chalcopyrite silver indium sulfide (space group #122), one silver and one indium atom with their lattice sites swapped, charge: 0 by r²SCAN -> formation energy of a close antisite pair 1.24 eV
ordered CuIn0.5Al0.5Te2 (space group #82), Al vacancy (V_Al), under the most favorable growth conditions for the defect by r²SCAN+rVV10 with HSE06 band edges -> ΔH_f (E_F = E_VBM + E_g/2) 1.06 eV
Cu2P7 (space group #12), Cu vacancy (V_Cu), 4i, frac. coords. 0.38 0 0.21, growth conditions minimizing the defect's E_form by r²SCAN with HSE06 band edges -> defect formation energy at the valence band maximum (q = 0) 1.05 eV, defect formation energy at the valence band maximum (q = -1) 1.09 eV
ZnSiAsP (space group #9), O-on-P substitution (O_P) by r²SCAN with HSE06 band edges -> 300 K emission peak width (FWHM) for capture of a VBM hole by the -1 charge state 0.39 eV
vacancy-ordered double perovskite rubidium hexabromopalladate, (111) face, RbBr3 termination above Pd, from the bulk band edges by r²SCAN+rVV10 -> IP 6.33 eV
AgZn3GaS5 (space group #1), Ga vacancy (V_Ga), crystallographic site 1a located at 0.01, 0.19, 0.6 by r²SCAN with HSE06 band edges (remark: further charges may be stable) -> emission FWHM at 300 K for electron capture in charge state -2 0.31 eV
Mg3ReH7 (space group P63/mmc), neutral H vacancy, site 2c at 1/3 2/3 0.25, H-rich by r²SCAN (remark: Another defect let the crystal relax to a form that is 2 meV per atom lower, so the crystal is unstable at 0 K, and these numbers are for the undistorted form) -> ΔE_f 1.25 eV
TiTaN (space group #62), (100) face, half a plane of TiN termination above TiN by r²SCAN -> work function Φ 2.70 eV
W2MnB2 (space group #127), (100) face, half a plane of Mn termination above B by r²SCAN -> mean of the two principal surface stresses (tension positive) 3.8 N/m
Lu2BiO2 (space group #139), (101) face, Bi termination above O and, on the other side, O termination above Lu by r²SCAN -> surface energy averaged over both terminations 0.99 J m-2, tensile surface stress averaged over both faces and all in-plane directions 0.3 N/m
2H-tungsten disulfide (space group #194), (0001) face, S termination above W by r²SCAN+rVV10 -> calculated surface bandgap E_g 1.22 eV
ordered CdTe0.75Se0.25 (space group #215), In-on-Cd substitution (In_Cd) by r²SCAN+rVV10 with HSE06 band edges -> (0/1+) level relative to the valence band maximum 1.43 eV, donor ionization energy (0/1+) 0.01 eV
ScPd2Sn0.75Al0.25 (space group #225), random solid solution by r²SCAN -> E_mix -4.0 meV/atom, symmetric Margules parameter W -0.085 eV per shared site, density 8.58 g/cm3, volume expansion relative to Vegard's rule 0.2 %
CaAlO(BO3) (space group Ccc2), B on Al's site by r²SCAN with HSE06 band edges -> (0/1+) level relative to the valence band maximum 1.40 eV, donor ionization energy (0/1+) 5.18 eV
RbBS3 (space group P21/c), B vacancy by r²SCAN with HSE06 band edges (remark: further charges may be stable) -> no. of unpaired electrons for defect charge +1 0.00, no. of unpaired electrons for defect charge 0 1, no. of unpaired electrons for defect charge -1 0.00, no. of unpaired electrons for defect charge -2 1, no. of unpaired electrons for defect charge -3 0.00
SrLaAuTe2S (space group #63), (011) face, Au (out of AuTe) termination above Te (out of AuTe) and S, from the bulk band edges by r²SCAN+rVV10 -> IP 5.36 eV
Cu2MgSiSeS3 (space group #8), N-on-Se substitution (N_Se) by DD-RSH-CAM (remark: further charges may be stable) -> acceptor ionization energy (1-/0) 1.35 eV, (1-/0) level's depth below the conduction band minimum 2.02 eV
Ag3NbS4 (space group P-43m), Ag on Nb's site by r²SCAN+rVV10 with HSE06 band edges (remark: further charges may be stable) -> (1+/2+) level relative to the valence band maximum 0.01 eV, (1+/2+) level's depth below the conduction band minimum 2.55 eV, (0/1+) level relative to the valence band maximum 0.20 eV, donor ionization energy (0/1+) 2.36 eV, acceptor ionization energy (1-/0) 0.79 eV, (1-/0) level's depth below the conduction band minimum 1.77 eV
indium(III) telluride (space group #44), (010) face, half a plane of Te termination above Te and In by r²SCAN+rVV10 -> E_surf 0.61 J m-2
nickel (space group #225) by r²SCAN -> net magnetization 0.74 μB/atom; vs experimental value: saturation moment per atom = 0.6 μB (bulk)
BaAl4S7 (space group Pmn21), (010) surface, ending in Ba (out of BaS3) over 3 S (out of BaS3) and 2 Al, from the bulk band edges by r²SCAN -> IP 4.49 eV
Sr2CuMnO3S (space group #129) by r²SCAN -> average volume per atom 14.7 Å3/atom; vs experimental value: volume = 14.63 Å³/atom (diffraction)
rhombohedral lithium tantalate, interstitial N diffusion, q=+3 by HSE06 (remark: In earlier runs, with structures that HSE06 relaxed itself, its barrier was 0.95 eV, so r2SCAN's may not suit this or the later methods; this method missed its lab check) -> barrier height for (0 0 1) in-plane migration 0.82 eV
Ru0.133Al0.867P (space group #216), random solid solution by r²SCAN -> E_mix 98.8 meV/atom, symmetric Margules parameter W 1.709 eV per shared site, density 2.78 g/cm3, volume expansion relative to Vegard's rule 0.5 %
trigonal yttrium oxysulfide, F-on-O substitution (F_O), under the most favorable growth conditions for the defect by r²SCAN with HSE06 band edges -> ΔH_f (E_F = E_VBM + E_g/2) -1.04 eV
Rb2Ni(H2P2O7)2·2H2O (space group #2), (010) face, half a plane of O termination above H and O, from the bulk band edges by r²SCAN+U -> IP 7.77 eV
rutile tin dioxide (space group #136), vacancy-mediated Hf diffusion on the Sn sublattice, q=-4 by HSE06 (remark: r2SCAN's barrier changed by -0.36 eV from the smaller supercell to the larger, so it may not be converged in the cell's size) -> E_m along [0 0 1] 3.46 eV, highest solute-jump saddle-point energy E_sp 2.73 eV
Nb3SI3Cl4 (space group P3m1) by HSE06 -> calculated monolayer band gap 1.69 eV
low-temperature 4H-strontium manganite, (001) face, half a plane of SrO termination above O and Mn, from the bulk band edges by HSE06 -> IP 6.87 eV
MgTa2Ir3Sb3 (space group #9), C-on-Sb substitution (C_Sb), crystallographic site 4a located at 0.25, 0.25, 0.26 by DD-RSH-CAM -> acceptor ionization energy (1-/0) 0.61 eV, (1-/0) level's depth below the conduction band minimum 0.77 eV
barium zinc pyrophosphate (space group #2), (010) face, O termination above O and O, from the bulk band edges by r²SCAN -> IP 7.48 eV
NaCl-type barium telluride, Sm-on-Ba substitution (Sm_Ba), under the most favorable growth conditions for the defect by r²SCAN+rVV10 with HSE06 band edges -> defect formation energy at the valence band maximum (q = +1) -1.68 eV, defect formation energy at the valence band maximum (q = 0) 0.58 eV